First-principles data

HfVF6 (Fm-3m), Cr substituting for V, 1 in 4 by hybrid DFT (HSE06) (remark: doubtful) => calculated widest band gap in the vicinity of the Fermi level 3.422 eV
NaSe (sodium diselenide) (P63/mmc, hexagonal), Cl_Se, 1/16 substitution by DD-r2SCANH (remark: doubtful) => calculated widest band gap in the vicinity of the Fermi level 1.263 eV
HfSnGe2O8 (Cmmm, orthorhombic), S_O (next to 2 Ge and 1 Hf), 1/32 substitution by r2SCAN+D3(BJ)-ATM => calculated widest band gap in the vicinity of the Fermi level 1.865 eV, calculated gap between the highest occupied and lowest unoccupied levels 1.865 eV
CdIn2SnO6 (R3, rhombohedral), neutral Cd_In (site 2 of 2), 30-site supercell by DFT (LDA) => calculated widest band gap in the vicinity of the Fermi level 0.794 eV, calculated gap between the highest occupied and lowest unoccupied levels 0.000 eV
Li3MoO3F3 (R3, rhombohedral), neutral v_O, 40-site supercell by DFT-PBEsol => calculated widest band gap in the vicinity of the Fermi level 3.473 eV, calculated gap between the highest occupied and lowest unoccupied levels 0.532 eV
Han purple (BaCuSi2O6) (I4/mmm, tetragonal), neutral H_i, 40-site supercell by r2SCAN50 (remark: doubtful) => calculated widest band gap in the vicinity of the Fermi level 6.021 eV
ordered Cd0.125Zn0.875Se0.25Te0.75 (Pmm2, orthorhombic) by PBEsol0 => calculated widest band gap in the vicinity of the Fermi level 2.410 eV, calculated gap between the highest occupied and lowest unoccupied levels 2.410 eV
Cs2SCl4Br2 (I4/mmm, tetragonal), Se_Br, 1/8 substitution by N12 => calculated widest band gap in the vicinity of the Fermi level 1.621 eV
Y2ZrO5 (C2/c) by hybrid DFT (HSE06) => calculated widest band gap in the vicinity of the Fermi level 5.888 eV, calculated gap between the highest occupied and lowest unoccupied levels 5.888 eV
ZrVO4 (C2/m, monoclinic) by hybrid DFT (HSE06) => calculated widest band gap in the vicinity of the Fermi level 3.038 eV, calculated gap between the highest occupied and lowest unoccupied levels 3.038 eV, maximum site-projected spin moment 0.792 μB
InGa2As3 (P-4m2, tetragonal) by hybrid DFT (HSE06) => calculated widest band gap in the vicinity of the Fermi level 0.861 eV, calculated gap between the highest occupied and lowest unoccupied levels 0.861 eV
pyrite-type GeN2 (Pa-3, cubic) by hybrid DFT (HSE06) => calculated widest band gap in the vicinity of the Fermi level 4.034 eV, calculated gap between the highest occupied and lowest unoccupied levels 4.034 eV
Mg3Ga2Si3N8 (P-4, tetragonal), neutral v_Ga (site 1 of 2), 32-site supercell by hybrid DFT (HSE06) => calculated widest band gap in the vicinity of the Fermi level 1.419 eV, calculated gap between the highest occupied and lowest unoccupied levels 0.600 eV, total magnetic moment per cell 3 μB, maximum site-projected spin moment 0.499 μB
YCd2BiO6 (R3, rhombohedral), neutral v_Cd (site 2 of 2), 30-site supercell by DFT-PBEsol => calculated widest band gap in the vicinity of the Fermi level 1.510 eV, calculated gap between the highest occupied and lowest unoccupied levels 0.000 eV
Mg2Pb2SnS5 (R3m, rhombohedral), neutral v_S (site 5 of 5), 30-site supercell by hybrid DFT (HSE06) => calculated widest band gap in the vicinity of the Fermi level 0.798 eV, calculated gap between the highest occupied and lowest unoccupied levels 0.798 eV
Si (P21/m), neutral He interstitial, 36-atom cell by HISS => calculated widest band gap in the vicinity of the Fermi level 1.674 eV, calculated gap between the highest occupied and lowest unoccupied levels 1.674 eV; vs observed: undoped Si (cubic, Fd-3m): band gap = 1.12 eV (298 K)
spinel cadmium chromium sulfide by vdW-DF-cx => calculated widest band gap in the vicinity of the Fermi level 0.412 eV, calculated gap between the highest occupied and lowest unoccupied levels 0.412 eV; vs observed: optical gap = 1.57 eV (spinel, absorption edge)
Bi2O2Se (bismuth oxyselenide) (I4/mmm, tetragonal), Ga_Bi, 1/10 substitution by SCAN0 => calculated widest band gap in the vicinity of the Fermi level 2.041 eV, calculated gap between the highest occupied and lowest unoccupied levels 2.041 eV
ordered InAs0.875Sb0.125 (R3, rhombohedral), neutral As_In (site 1 of 4), 32-site supercell by hybrid DFT (HSE06) => calculated widest band gap in the vicinity of the Fermi level 0.420 eV, calculated gap between the highest occupied and lowest unoccupied levels 0.420 eV
Sc4Al4SO11 (P1, triclinic), dopants on nearby sites by RS-DDH => calculated widest band gap in the vicinity of the Fermi level 5.480 eV, calculated gap between the highest occupied and lowest unoccupied levels 5.480 eV
ZnO (zinc oxide) (P3m1, trigonal), neutral v_O (site 1 of 6), 36-site supercell by DFT-PBEsol => calculated widest band gap in the vicinity of the Fermi level 1.074 eV, calculated gap between the highest occupied and lowest unoccupied levels 1.074 eV; vs observed: undoped ZnO (P63mc): band gap = 3.4 eV (0 K)
chalcopyrite copper indium sulfide (I-42d, tetragonal), Tl_In, 6.25% Tl doping by hybrid DFT (HSE06) => calculated widest band gap in the vicinity of the Fermi level 1.205 eV, calculated gap between the highest occupied and lowest unoccupied levels 1.205 eV; vs observed: undoped CuInS2 (I-42d): band gap = 1.5 eV (optical absorption and thermoreflectance)
MgMoO4 (Cmcm), neutral O interstitial, 36-atom cell by r2SCAN-L => calculated widest band gap in the vicinity of the Fermi level 3.316 eV, calculated gap between the highest occupied and lowest unoccupied levels 3.316 eV; vs observed: MgMoO4 (C2/m): optical gap = 4.97 eV (the energy at which the edge's Urbach tails converge, from 100 to 500 K, by optical absorption, on a single crystal)
La2LuScO6 (P-6m2, hexagonal), Cl_O (next to 3 Lu), 1/24 substitution by r2SCAN+D3(BJ)-ATM (remark: doubtful: the cell, or its vacuum, may be too small for this result) => calculated widest band gap in the vicinity of the Fermi level 1.835 eV, calculated gap between the highest occupied and lowest unoccupied levels 1.294 eV
delafossite silver indium oxide (R-3m, rhombohedral), Te_In, 1/7 substitution by hybrid DFT (HSE06) => calculated widest band gap in the vicinity of the Fermi level 1.820 eV, calculated gap between the highest occupied and lowest unoccupied levels 0.000 eV; vs observed: undoped AgInO2 (α, delafossite, R-3m): band gap = 1.9 eV
ordered Si0.5Ge0.5 (P-4m2, tetragonal), Sb_Ge (next to 4 Si), 1/32 substitution by hybrid DFT (HSE06) => calculated widest band gap in the vicinity of the Fermi level 0.867 eV, calculated gap between the highest occupied and lowest unoccupied levels 0.000 eV; vs observed: Si0.5Ge0.5 (alloy, amorphous): optical gap = 1.43 eV (film, hydrogenated a-Si,Ge:H, about 50 at.% Ge, magnetron sputtered, Tauc plot)
ordered Ge0.2Si0.8 (I-4m2, tetragonal), As_Si (site 4 of 5), 12.5% As doping by hybrid DFT (HSE06) => calculated widest band gap in the vicinity of the Fermi level 0.815 eV, calculated gap between the highest occupied and lowest unoccupied levels 0.000 eV; vs observed: Ge0.2Si0.8 (alloy, amorphous): optical gap = 1.62 eV (film, hydrogenated (a-Si1-xGex:H), glow discharge)
ordered In0.375Ga0.625P0.875As0.125 (Cm, monoclinic), Cd_Ga (site 2 of 5), 1/10 substitution by hybrid DFT (HSE06) => calculated widest band gap in the vicinity of the Fermi level 1.484 eV, calculated gap between the highest occupied and lowest unoccupied levels 0.000 eV
Fe2Te3Se (Pm) by hybrid DFT (HSE06) => calculated widest band gap in the vicinity of the Fermi level 1.247 eV, calculated gap between the highest occupied and lowest unoccupied levels 1.247 eV
HfFeIrGa (F-43m, cubic), Co_Ir, 1/8 substitution by r2SCANh+SOC => calculated widest band gap in the vicinity of the Fermi level 0.644 eV, calculated gap between the highest occupied and lowest unoccupied levels 0.644 eV
Cs2PbZn2S4 (C2/m, monoclinic), Te_S (3-fold site), 1/12 substitution by hybrid DFT (HSE06) => calculated widest band gap in the vicinity of the Fermi level 2.292 eV, calculated gap between the highest occupied and lowest unoccupied levels 2.292 eV
ordered Mg0.25Cd0.75Se0.25Te0.75 (Pmm2, orthorhombic), neutral v_Cd (site 2 of 3), 32-site supercell by hybrid DFT (HSE06) (remark: doubtful: the run may have ended in a false, metastable or unconverged electronic or spin state) => calculated widest band gap in the vicinity of the Fermi level 1.774 eV